{"compound": "Co6NiPt", "space_group": "P4/mmm", "system": "2 + 2 superlattice", "method": "r2SCAN", "calculated E_g [eV]": 0.00}
{"compound": "Ta6AlGa", "space_group": "Amm2", "system": "SL with (m, n) = (1, 1)", "method": "r2SCAN", "mean interatomic distance between gallium and its 12 nearest neighbouring atoms [Å]": 2.914}
{"compound": "CaAu2Sn2", "space_group": "C2/m", "method": "r2SCAN", "formation energy from the elements [eV/atom]": -0.50}
{"compound": "AgInSeTe", "space_group": "R3m", "method": "LDA", "calculated E_g [eV]": 0.00}
{"compound": "BaSrCu6Si2", "space_group": "P-4m2", "system": "SL with (m, n) = (1, 1)", "method": "HSE06", "formation energy from the elements [eV/atom]": -0.19}
{"compound": "AlGaSSe2", "space_group": "Imm2", "system": "SL with (m, n) = (1, 1)", "method": "HSE06", "median photon energy hν for optical transitions [eV]": 7.088}
{"compound": "Cu6SiGe", "space_group": "P2_1/m", "system": "SL with (m, n) = (2, 2)", "method": "r2SCAN", "density [g/cm^3]": 8.318, "average nearest-neighbor distance [Å]": 2.514, "a [Å]": 4.491, "b-axis lattice constant [Å]": 5.183, "lattice constant c [Å]": 8.268, "β (conventional cell) [deg]": 90.00}
{"compound": "TaNbMn2Ni4", "space_group": "P4/nmm", "system": "SL with (m, n) = (2, 2)", "method": "PBEsol", "reflectance at 589 nm [%]": 60.31, "real part of the complex refractive index at 589 nm": 4.223, "optical constant k at λ = 589 nm": 3.909, "real part of the complex refractive index at 193 nm": 0.981, "optical constant k at λ = 193 nm": 2.460}
{"compound": "Ru2Al3", "space_group": "I4/mmm", "method": "BEEF-vdW", "volume [Å³/atom]": 13.8}
{"compound": "SrCaAg2P2", "space_group": "P-3m1", "method": "r2SCAN", "formation energy from the elements [eV/atom]": -0.87}
{"compound": "chalcopyrite MgSiAs2", "method": "PBEsol", "formation energy from the elements [eV/atom]": -0.29}
{"compound": "V6MoFe", "space_group": "Pm-3", "method": "MACE-MPA-0 (machine-learned potential)", "volume [Å³/atom]": 13.1}
{"compound": "ferroelectric LiTaO3", "space_group": "R3c", "method": "SCAN", "formation energy from the elements [eV/atom]": -2.97, "observed": "formation enthalpy = -1416 kJ/mol (rhombohedral, powder, 298 K, oxide melt solution calorimetry with thermochemical cycle)"}
{"compound": "OsAl2", "space_group": "Pnma", "method": "PBEsol", "formation energy from the elements [eV/atom]": -0.42}
{"compound": "Cu2AlGaO4", "space_group": "P2/m", "system": "SL with (m, n) = (1, 1)", "method": "HSE06", "electron effective mass m* [m0]": 0.55}
{"compound": "CdPbP2", "space_group": "I-42d", "method": "PBEsol", "formation energy from the elements [eV/atom]": 0.12}